First-principles data

rhombohedral TiNbCSi (space group #160) was studied in MS2, where its calculated energy gap equals 0.00 eV. rhombohedral Sb<sub>2</sub>S<sub>3</sub> (space group #166) was studied in HSEsol, where its calculated energy gap equals 0.49 eV. In experiments on Sb2S3 (Pnma), the band gap is 1.78 eV (direct). Within PBE0, monoclinic ScLuF<sub>6</sub> (space group #10) is found to have a calculated energy gap of 8.67 eV. Within PBE0@PBE, orthorhombic AlGaPAs (space group #24) is found to have a calculated energy gap of 2.51 eV. monoclinic CdSiO<sub>3</sub> (space group #12) was studied in vdW-DF, where its calculated energy gap equals 2.33 eV. Measurements on CdSiO3 (P21/c) find a band gap of 5.1 eV (powder, 10 K, synchrotron UV-VUV luminescence excitation edge). Within HSEsol, thorianite (ThO<sub>2</sub>) (+1.8% shear strain between [001] and [110]) is found to have a calculated energy gap of 6.06 eV. Experiment gives unstrained ThO2 (Fm-3m) an optical gap of 6.0 eV (approximate value). Within PBE0@PBE, orthorhombic Al<sub>4</sub>P<sub>2</sub>AsSb (space group #25) is found to have a calculated energy gap of 1.76 eV. Within PBE0, HfSSe (space group P3m1) (at 1 GPa) is found to have a calculated energy gap of 2.01 eV. Within HSE06@PBE, trigonal WMoSeSTe<sub>2</sub> (space group #156) is found to have a calculated energy gap of 0.74 eV. Within r²SCAN, α-Al2S3 (space group P61) (-1% biaxial strain in the (0001) plane) is found to have a calculated energy gap of 3.55 eV. In experiments on unstrained Al2S3 (P61), the band gap is 4.1 eV. rhombohedral PbAl<sub>2</sub>SnO<sub>6</sub> (space group #146) was studied in BLYP, where its calculated energy gap equals 1.37 eV. InGa3PAs3 (space group Pmm2) (-3% uniaxial strain along [010]) was studied in HSE03, where its calculated energy gap equals 0.77 eV.